DFT results

Crystal; Symmetry; System; Theory; Remark; Result; measured
PtNiCu3(010) surface; Imm2, No. 44; t_film = 3.5 Å; r²SCAN; -; work function 4.7 eV; -
GaAl3N3As(11-20) surface; P3m1, No. 156; t_film = 4.9 Å; HSE03+SOC; -; electron affinity 3.7 eV; -
MAX-phase Zr2GaC(11-20) surface; -; t_film = 8.2 Å; r²SCAN; -; work function 2.9 eV; -
YMnVSi2; I-4m2; -; PBEsol; doubtful; "density of states within about 0.2 eV of the Fermi level 0.652 states/eV per atom; spin polarisation near the Fermi level 14.35 %; shear modulus (Hill average) 40.85 GPa; Young's modulus (Hill average) 111.1 GPa; elastic constant C11 147.6 GPa; elastic constant C12 127.8 GPa"; -
Sc5Pd2As; Fmmm, No. 69; neutral vacant Sc site (11-fold site), 32-site supercell; BEEF-vdW; -; density of states within about 0.4 eV of the Fermi level 1.017 states/eV per atom; -
Mg3RhAg; Cmcm, No. 63; neutral C in an interstitial position, 30-atom cell, chemical potentials of the pure elements; r²SCAN; -; defect formation energy 1.5 eV; -
Ti3Ru2Pt(101) surface; P4/mmm, No. 123; t_film = 11.7 Å; HISS; -; density of states within about 0.2 eV of the Fermi level 0.509 states/eV per atom; -
Ta2Nb10Sn3As; Pmmm; Ga substituting for Sn (next to 12 Nb), 1 in 6; r²SCAN+SOC; doubtful: it includes the strain energy of another functional's geometry; substitution energy 0.1 eV; -
Mo2GaC MAX phase; P63/mmc; Li substituting for Mo, 1 in 16; r²SCAN-L; doubtful: it includes the strain energy of another functional's geometry; substitution energy -0.5 eV; -
CaIrSn; P-62m, No. 189; -; HSE06; -; theoretical band gap 0.0 eV; -
Ba3Ga2Si4; C2/m, No. 12; -; PET-OMat-S (machine-learned potential); -; volume 27 Å³ per atom; -
Ge5Si9C2; Pmm2; Ga substituting for Ge (next to 1 C), 1 in 20; BEEF-vdW; -; density of states within about 0.4 eV of the Fermi level 0.084 states/eV per atom; -
Rb2KAs; P63/mmc; neutral F interstitial, 32-atom cell; PBEsol; -; density of states within about 0.4 eV of the Fermi level 1.043 states/eV per atom; -
MgLa2Zn; Fm-3m; (110) surface, 5.4 Å film; PET-MAD-S 1.6 (machine-learned potential); -; surface energy 0.8 J/m²; -
CaRuBi2O8; P2/m, No. 10; neutral vacant Bi site, 24-atom cell, chemical potentials of the pure elements; PBEsol; -; defect formation energy 5.7 eV; -
Ca6La3AlGa2N3; C2/m, No. 12; -; HSE06; -; "density of states within about 0.4 eV of the Fermi level 0.603 states/eV per atom; energy of mixing from Ca2LaAlN and Ca2LaGaN in the P4/mmm structure 0.380 meV/atom"; -
MgZn2F6; P-31m; (10-10) surface, 8.8 Å film; r²SCAN+D4; -; ionization potential 8.1 eV; -
YSc2N(11-20) surface; R-3m, No. 166; t_film = 4.9 Å; PBEsol; -; density of states within about 0.2 eV of the Fermi level 1.311 states/eV per atom; -
Ba2Zn; -; (110) thin film, approx. thickness 12 Å, Ca instead of the outermost Ba; PBEsol; -; theoretical band gap 0.0 eV; -
kotulskite (PdTe); -; (10-10) facet, t_film = 14.4 Å; r²SCAN+rVV10; -; work function 5.0 eV; -
Au12AgZn3; P4/mmm, No. 123; neutral Ag interstitial, 32-site supercell; AM05; -; density of states within about 0.4 eV of the Fermi level 0.259 states/eV per atom; -
A15 Nb3Rh; -; As substituting for Rh, on 1 of 8 sublattice sites; r²SCAN; -; "lattice constant a 5.144 Å; mean distance from the doped site to its 12 nearest neighbours 2.845 Å; change in volume per atom -0.231 %"; -
Fe2Ge; -; (110) film, about 11 Å thick, with Co for the outermost Fe; PBEsol+DMFT; -; "largest lasting moment of a d shell in the paramagnet 1.591 μB; largest instantaneous moment of a d shell 2.211 μB"; -
Sr2PbSnO6; P21/c, No. 14; -; r²SCAN; -; hole mass (harmonic mean over directions) 2.180 m_e; -
Ba2PdO3; Immm, No. 71; -; MACE-MPA-0 (machine-learned potential); -; volume 18 Å³ per atom; volume 17.39 Å³/atom (diffraction)
Co2PtPd; P4/mmm, No. 123; -; PBEsol; -; net moment 1.1 μB per atom; -
BaSr2RhO5; Immm; (100) surface, 7.6 Å film; r²SCAN; -; "mean distance to the nearest neighbour 2.170 Å; distance between the film's outermost nuclei 6.397 Å; shortest distance between two atoms 1.894 Å"; -
double perovskite MgLa2TiO6; -; Ce substituting for La, on 1 of 8 sublattice sites; HSE06; -; "theoretical gap between filled and empty levels 2.596 eV; net spin moment of the cell 1 μB; largest spin moment on one atom 0.966 μB"; -
Co3RhTe4Br4; R3m, No. 160; -; r²SCAN+rVV10; -; mean electron mass 0.79 electron masses; -
CrPd14Te; P4/mmm, No. 123; neutral Cr-on-Pd antisite defect (site 2 of 5), 32-site supercell; HSE06; -; "density of states within about 0.4 eV of the Fermi level 0.672 states/eV per atom; spin polarisation near the Fermi level 33.07 %; net spin moment of the cell 9.296 μB; largest spin moment on one atom 3.691 μB"; -
ZnSnBiSb; Cc, No. 9; -; r²SCAN; -; energy of formation 0.0 eV per atom; -
CoIn8; P31m, No. 157; Pb substituting for In (next to 9 In), on 1 of 24 sublattice sites; LDA; -; density of states within about 0.4 eV of the Fermi level 0.514 states/eV per atom; -